[DFT (PBEsol)] Ag3AsS4 (Pmn21) (remark: doubtful: the gap is so narrow that the bands may be inverted): hole effective mass (harmonic mean over directions) = 0.196 m_e
[DFT-LDA] Cu2SiS3(110) surface (Cmc21, No. 36), 16.3 Å thick film: calculated Eg^dir = 1.587 eV [lab value: bulk Cu2SiS3 (Cc): band gap 2.56 eV (powder)]
[AM05] Y2PdCuAl4(010) surface (Amm2, No. 38), 8.5 Å thick film: E_vac − EF = 3.55 eV
[hybrid DFT (HSE06)] ordered K0.5Na0.5RuO3 (C2/c, No. 15) (remark: not the ground state): total magnetic moment per atom = 0.20 Bohr magnetons per atom
[hybrid DFT (HSE06)] KInTe2 (I-42d, No. 122) (remark: doubtful: the cell is unstable against strain in DFT): c11 = 39.37 GPa, c12 = 16.32 GPa, c13 = 13.11 GPa, c33 = 11.69 GPa, c44 = 7.44 GPa
[r²SCAN+D3(BJ)] AgPS4 (P-1, No. 2), neutral vacant silver site (site 2 of 2), relative to the pure elements, supercell of 36 atoms: E_f = 1.53 eV
[DFT (PBEsol)] NbSeO5 (P1, No. 1), tantalum-on-niobium substitution (6-fold site), 1 of 4 replaced: ΔE_sub = -0.59 eV
[r²SCAN+SOC] Hf5Ga(010) surface (Cmmm, No. 65), 13.1 Å thick film: electronic density of states near the Fermi level (within about 0.2 eV) = 1.384 states/eV per atom
[TASK] ZrV4W (F-43m, No. 216): electronic density of states near the Fermi level (within about 0.4 eV) = 1.219 states/eV per atom
[DFT (r2SCAN)] HfTiV2N4 (R3m): electronic density of states near the Fermi level (within about 0.2 eV) = 0.566 states/eV per atom
[OFR2] K2Mo3As3 (P-6m2): electronic density of states near the Fermi level (within about 0.4 eV) = 0.536 states/eV per atom
[DFT (r2SCAN)] WNi4 (C2/m, No. 12), gold-on-nickel substitution, 1 of 24 replaced: lattice parameter a = 8.058 Å, unit-cell parameter b = 3.542 Å, lattice parameter c = 5.711 Å, avg. dopant–NN distance (12 neighbors) = 2.608 Å, volume change per atom = 2.134 %
[DFT (r2SCAN)] Sr2RuZnO6 (I4/m, No. 87), neutral vacant zinc site, periodic cell with 40 atoms: avg. 1NN radial relaxation around the defect (+ outward, − inward) = 0.099 Å, maximum change in position of a host atom = 0.110 Å
[DFT-LDA] GaAlS3, neutral S vacancy (next to 2 Al and 1 Ga) in a sheet, 20-atom cell (remark: doubtful): VBM depth below vacuum = 6.04 eV
[DFT (PBEsol)] fcc iridium(311) surface (Fm-3m, No. 225), 10.4 Å thick film: surface energy per unit area = 3.34 J/m^2
[DFT-LDA] potassium dichloroiodate(11-20) surface (P63/mmc, No. 194), 12.5 Å thick film: VBM depth below vacuum = 5.59 eV
[hybrid DFT (HSE06)] Mg3WO6 (R-3, No. 148), sulfur-on-oxygen substitution (site 1 of 2), 4.17% S doping: lattice parameter c = 10.33 Å, avg. dopant–NN distance (4 neighbors) = 2.422 Å, volume change per atom = 5.463 %
[hybrid DFT (HSE06)] ordered Cd0.25Zn0.75S0.25Te0.75 (Pmm2, No. 25), neutral vacant cadmium site, periodic cell with 32 atoms: calculated largest Eg near the Fermi energy = 1.282 eV, calculated ε(lowest unoccupied) − ε(highest occupied) = 0.000 eV
[hybrid DFT (HSE06)] La3Ni4Ga2(010) surface (C2/m, No. 12), 8.4 Å thick film (remark: doubtful: it includes the strain energy of another functional's geometry): surface energy per unit area = 1.20 J/m^2
[DFT (r2SCAN)] thallium(III) selenide(010) surface (C2/c, No. 15), 9.4 Å thick film: average distance from each atom to its closest neighbor = 2.715 Å, slab thickness between the outermost nuclei = 7.548 Å, shortest interatomic contact = 2.377 Å
[DFT (r2SCAN)] Cu2NiPd4 (C2/m, No. 12): average distance between Pd and its 12 nearest neighbours = 2.703 Å, average distance between Ni and its 12 nearest neighbours = 2.637 Å
[DFT-LDA] CsCuS (Cmcm), P substituting for S, 1 in 12: net magnetic moment of the simulation cell (spin only) = 1 μ_B, largest local spin magnetic moment μ_spin = 0.622 μ_B
[DFT (PBEsol)] ordered Hf0.8Ti0.2N (I4/m, No. 87): K0 = 281 GPa
[DFT (r2SCAN)] SrPd2InSn(100) surface (P4/nmm, No. 129), 9.3 Å thick film: electronic density of states near the Fermi level (within about 0.2 eV) = 0.569 states/eV per atom
[DFT-LDA] Ga5PAs3Sb (Imm2): calculated Eg^dir = 0.335 eV
[DFT (r2SCAN)] VRhSb(110) surface (F-43m, No. 216), 8.5 Å thick film: E_vac − EF = 4.61 eV
[BLYP] SrAg2GaSn(010) surface (Imm2, No. 44), 4.5 Å thick film: electronic density of states near the Fermi level (within about 0.2 eV) = 0.546 states/eV per atom
[hybrid DFT (HSE06)] Ti3N(10-10) surface (R-3c, No. 167), 5.9 Å thick film: E_vac − EF = 3.17 eV
[DFT (r2SCAN)] Hf2MoN3 (P-6m2, No. 187), neutral nitrogen interstitial, periodic cell with 48 atoms: electronic density of states near the Fermi level (within about 0.4 eV) = 0.349 states/eV per atom
[TM] NaCd4P3(11-20) surface (R-3m, No. 166), 10.8 Å thick film: VBM depth below vacuum = 4.62 eV
[DFT (r2SCAN)] PdNiIn2(110) surface (Fm-3m, No. 225), 9.0 Å thick film: electronic density of states near the Fermi level (within about 0.2 eV) = 0.451 states/eV per atom
[hybrid DFT (HSE06)] In3GaNAs3 (Cm, No. 8) (remark: doubtful: it includes the strain energy of another functional's geometry): E_form = -0.15 eV atom⁻¹